Computed values

With r²SCAN+rVV10, we obtain for In8Se5S3 (Cm) a hole effective mass (harmonic mean over directions) of 0.274 mₑ.
With DFT (PBEsol), we obtain for InGaSe3 (P63/mmc) (remark: without LO-TO splitting) a highest Γ-point phonon frequency of 259 cm^-1.
With MACE-MPA-0 (machine-learned potential), we obtain for CaMn2PAs (I4mm) (remark: doubtful: it relaxed to a cell whose proportions differ from the given one's by over 8%) a mean atomic volume of 16.8 Å3/atom.
Calculations on PdNiGe2 (P21/m) with DFT (PBE) yield an electronic DOS in a window of about ±0.2 eV centered on the Fermi energy of 0.321 states/eV per atom.
Calculations on Al3GaAs4 (P-43m) ((111) in-plane biaxial strain of -2.25%) with PBE+D3(BJ) yield a strain energy per atom of 12.32 meV/atom and an average in-plane stress (σ_xx + σ_yy)/2 (tensile > 0) of -3.927 GPa.
With CHGNet 0.3.0 (machine-learned potential), we obtain for L12 Pt3Zn (remark: without LO-TO splitting) a highest Γ-point phonon frequency of 142 cm^-1.
Calculations on Hf2Zr3N5 (C2/m) (+3% [001]/[010] shear strain) with r2SCAN meta-GGA yield an electronic DOS in a window of about ±0.2 eV centered on the Fermi energy of 0.309 states/eV per atom.
With HSE06 hybrid DFT, we obtain for Si2C3 (I-4m2) (+2.4% uniaxial deformation along [001]) a calculated minimum direct band gap of 2.666 eV.
With DFT-LDA, we obtain for AuSb2GaTe5 (P-3m1) an electronic DOS in a window of about ±0.4 eV centered on the Fermi energy of 0.485 states/eV per atom.
Calculations on Sr2TiSnO6 (I4/m) (at 2.5 GPa) with HSE06 hybrid DFT yield a calculated band gap of 4.85 eV.
With r2SCAN meta-GGA, we obtain for NiAs-type MgSe (P63/mmc) a ΔE relative to the B1 phase of 11.44 meV/atom.
Calculations on Ag2Tl2AsCl (Pmn21) (+2% [001] uniaxial strain, lateral dimensions fixed) with DFT (PBE) yield an electronic DOS in a window of about ±0.4 eV centered on the Fermi energy of 0.123 states/eV per atom, a strain energy per atom of 1.068 meV/atom and a σ_uniaxial (tensile > 0) of 0.676 GPa.
As measured, HFeO2 (α (goethite), Pnma) has an ordered moment of 4 μB (for Fe). With WC, we obtain for HFeO2 (Cmcm) (remark: not the ground state) an electronic DOS in a window of about ±0.2 eV centered on the Fermi energy of 0.526 states/eV per atom, a spin polarization around the Fermi energy of -23.10 % and a maximum site-projected spin moment of 3.433 μB.
Calculations on Ba2CuTeO6 (I4/mmm) ((110) in-plane biaxial strain of +2%) with DFT (PBEsol) (remark: doubtful) yield an electronic DOS in a window of about ±0.2 eV centered on the Fermi energy of 0.191 states/eV per atom and a spin polarization around the Fermi energy of -36.72 %.
Calculations on copper antimony diselenide (P21/m) with PBE+D3(BJ) yield a shortest Cu–X distance (X any atom) of 2.450 Å.
When Si (Ia-3) at ambient pressure is measured, the band gap is 0.03 eV (far-infrared transmission). With DFT (PBEsol), we obtain for Si (Ia-3) (at 3 GPa) a calculated band gap of 0.00 eV.